When W2RuCo5 in Amm2 (ε_[010] = -1.5%, uniaxial) is calculated with DFT (LDA), the atomic volume is 11 A^3/atom.

We ran DFT-PBEsol on L21 MnCo2Si (biaxially strained by -2% in the (111) plane) and found that its DOS near EF (about ±0.2 eV) is 0.299 states/eV per atom, its average electron speed at the Fermi level is 5.195 10⁵ m/s, its spin polarization near EF is 93.65 %, its largest on-site spin moment is 2.908 μ_B, its strain-induced change in total energy is 14.49 meV atom⁻¹ and its mean biaxial stress (tension positive) is -11.06 GPa. Measurements on unstrained MnCo2Si (Heusler, Fm-3m) find an ordered moment of 3.57 μB (for Mn).

When Ti4Fe in I4/m is calculated with SevenNet-0 (machine-learned potential), the minimum optical phonon frequency ω_min at the Γ point (imaginary modes negative) is 101.0 cm-1.

When MgHg2S3 in Cc is calculated with DFT-PBEsol (remark: doubtful: it relaxed to a cell whose proportions differ from the given one's by over 8%), the average electron effective mass is 0.09 m_e.

We ran DFT-HSE06 on cesium tetrafluoromanganate(II) in I4/mmm (remark: not the ground state) and found that its atomic volume is 20 A^3/atom.

When BaCu2O2 in I41/amd (ε_[001] = +2%, uniaxial) is calculated with SevenNet-l3i5 (machine-learned potential), the atomic volume is 17 A^3/atom. Measurements on unstrained BaCu2O2 (I41/amd) find a volume of 16.48 Å³/atom (diffraction).

We ran DFT-HSE06 on alpha-Ga4GeO8 and found that its theoretical smallest direct gap is 4.201 eV.

We ran rMS-RPBEl on Sc4Mn4PbSi3 in I4mm (FM state) and found that its magnetization M is 0.8 Bohr magnetons per atom.